## β-CuCNS (R3m), -3% biaxial strain in the (10-10) plane
PET-OMat-S (machine-learned potential) results
average volume per atom: 17.1 Å³/atom
expt.: unstrained CuCNS (Pbca): volume = 16.53 Å³/atom (diffraction)

## CsZn4Sb2As (P4/mmm, no. 123)
PET-OMat-S (machine-learned potential) results
average volume per atom: 27.6 Å³/atom